Calculated properties

Q: What does PW91+SOC give for a two-dimensional crystal of gallium sulfide GaS (strained -1.2% along both in-plane axes)?
A: The calculated band gap E_g is 2.50 eV.

Q: What does DFT-HSE06 give for Sr2Ge2As3Cl3 in Cm (fixed Sr2Sn2As3Cl3 cell)?
A: The calculated band gap E_g is 0.43 eV.

Task: estimate the DFT-r2SCAN result for a two-dimensional crystal of lead telluride PbTe.
Answer: calculated band gap E_g 1.55 eV

In the lab, unstrained ZrO2 (tetragonal, P42/nmc) shows a band gap of 5.8 eV.
Q: What does revPBE give for tetragonal ZrO2 ((001) plane strained biaxially by -0.5%)?
A: The calculated band gap E_g is 4.13 eV.

Task: estimate the HSE06@PBE result for MgSiSe3 in Cm (at 1.5 GPa).
Answer: calculated band gap E_g 1.63 eV

Experiment gives unstrained SnS1.25Se0.75 (alloy, P-3m1) an optical gap of 1.71 eV (300 K, piezoreflectance).
Q: What does PBE0@PBE give for ordered SnS1.25Se0.75 in Cm ((001) plane strained biaxially by -1.5%, remaining dimensions unchanged)?
A: The calculated band gap E_g is 1.83 eV.

Measurements on TlGaSe2 (C2/c) find a band gap of 1.93 eV (indirect).
Task: estimate the GW (G₀W₀@PBE) result for the thallium gallium selenide TlGaSe2 in I4/mcm.
Answer: calculated band gap E_g 1.16 eV

Q: What does RPBE give for ordered Ga0.5Al1.5S3 in R3 ((0001) plane strained biaxially by +0.8%)?
A: The calculated band gap E_g is 1.97 eV.

Task: estimate the DFT-HSE06 result for Bi2AgS3Br in P21/m (uniaxially strained by +2.4% along [100], zero transverse strain) (remark: doubtful: the step to a band edge, which was taken from another method's bands, may not hold here).
Answer: calculated band gap E_g 1.36 eV

Task: estimate the DFT-PBE result for the copper barium oxide Cu2BaO2 in C2/c (fixed Cu2PbO2 cell).
Answer: calculated band gap E_g 0.99 eV

Experiment gives K0.5Bi0.5TiO3 (alloy, P4mm) an optical gap of 3.01 eV (ceramic, direct, (αhν)^2 plot, UV-visible Tauc plot).
Task: estimate the HSE03 result for the potassium bismuth titanium oxide KBiTi2O6 in P4/mmm.
Answer: calculated band gap E_g 3.07 eV

Q: What does PBE0 give for ordered InAs0.75P0.25 in P-43m (uniaxially strained by +2.25% along [001], zero transverse strain)?
A: The calculated band gap E_g is 0.00 eV.